Computed values

Formula  Space group  Case  measured  Theory  Remark  Result
LaRu2GeP  I4mm  biaxially strained by -1% in the (001) plane  -  SevenNet-0 (machine-learned potential)  -  volume 18 Å3/atom
In4PAsSb2  P-4m2  -  -  WC  without LO-TO splitting  highest Γ-point phonon frequency 281 cm⁻¹
L12-ordered Pt3Co  -  -  saturation moment per atom = 0.61 μB  vdW-DF2  -  magnetic moment per atom 0.7 Bohr magnetons per atom
Ir4Sb4Se3S  R3  -  -  HSE06 hybrid DFT  -  calculated direct gap E_g,dir 2.124 eV
BaSnF6  R-3m  -2% uniaxial deformation along [11-20]  -  DD-RSH-CAM+SOC  -  calculated band gap E_g 11.9 eV
Nb3V2Cr  Cmmm  -  -  r²SCAN-L  -  calculated band gap E_g 0.0 eV
HfSe5  Cmcm  -  -  rVV10  -  calculated band gap E_g 0.0 eV
RbBaSb  P6_3/mmc  -  -  r2SCAN meta-GGA  -  bulk modulus B 21 GPa